Q: What does r2SCAN give for Na3MgN (space group P4/nmm)?
A: The atomic volume is 22.4 Å^3/atom.

Q: What does r²SCAN+rVV10 give for AgZnInTe3 (space group Cm)?
A: The atomic volume is 31.7 Å^3/atom.

Q: What does PBEsol give for Zr4InB7 (space group P-3m1)?
A: The atomic volume is 11.6 Å^3/atom.

Task: estimate the r²SCAN+U result for paramontroseite VO2.
Answer: atomic volume 10.7 Å^3/atom
Measurements on it find a volume of 11.21 Å³/atom (diffraction).

Q: What does HSE06 give for LuZnAlC2 (space group P3m1)?
A: The atomic volume is 12.4 Å^3/atom.

Task: estimate the r2SCAN result for CoTi4N3 (space group P63/mmc).
Answer: atomic volume 10.7 Å^3/atom

Task: estimate the r2SCAN result for La2Zn6Si3 (space group P-62m).
Answer: atomic volume 18.6 Å^3/atom

Q: What does r2SCAN give for BaPbTiNbO6 (space group F-43m)?
A: The atomic volume is 13.0 Å^3/atom.

Q: What does r²SCAN+rVV10 give for GaAsHBr (space group P3m1)?
A: The atomic volume is 22.5 Å^3/atom.

Task: estimate the B3LYP result for Ti3SnO8 (space group C2/m).
Answer: atomic volume 13.4 Å^3/atom

Task: estimate the r²SCAN+rVV10 result for ClF (space group I4mm).
Answer: atomic volume 23.1 Å^3/atom

Q: What does r²SCAN+rVV10 give for RbGe (space group P-43n)?
A: The atomic volume is 35.2 Å^3/atom.
In the lab, it shows a volume of 35.92 Å³/atom (296 K, diffraction).

Task: estimate the r²SCAN+rVV10 result for In3Sn (space group Pm-3m).
Answer: atomic volume 26.0 Å^3/atom

Task: estimate the rev-vdW-DF2 result for LiPd2 (space group R-3m).
Answer: atomic volume 14.2 Å^3/atom

Task: estimate the r²SCAN+rVV10 result for NbO2 (space group I4/mmm).
Answer: atomic volume 13.5 Å^3/atom
In the lab, NbO2 (I41/a) shows a volume of 11.59 Å³/atom (diffraction).

Task: estimate the r²SCAN+rVV10 result for ordered Ga0.25Al0.75Sb (space group I-42m).
Answer: atomic volume 29.0 Å^3/atom

Q: What does vdW-DF3-opt2 give for CsTa2RuTe2Se (space group P21/m)?
A: The atomic volume is 28.0 Å^3/atom.

Q: What does r2SCAN give for Ba2Sr4Ge3N4 (space group Ccce)?
A: The atomic volume is 25.6 Å^3/atom.

Q: What does r2SCAN give for Mn7CoBi4Sb4 (space group C2/m)?
A: The atomic volume is 22.4 Å^3/atom.

Task: estimate the r²SCAN+U result for Cu3WO6 (space group Pa-3).
Answer: atomic volume 11.8 Å^3/atom
Experiment gives Cu3WO6 (Pa-3) a volume of 11.75 Å³/atom (diffraction).

Q: What does r²SCAN+rVV10 give for In6HfS8 (space group Fm-3m)?
A: The atomic volume is 22.8 Å^3/atom.

Q: What does r2SCAN give for MnCo2B4 (space group Immm)?
A: The atomic volume is 7.7 Å^3/atom.

Task: estimate the r²SCAN+rVV10 result for Ta9IrSb2 (space group P42/mmc).
Answer: atomic volume 17.8 Å^3/atom

Q: What does r²SCAN+U give for Na4NiO3 (space group C2/m)?
A: The atomic volume is 14.0 Å^3/atom.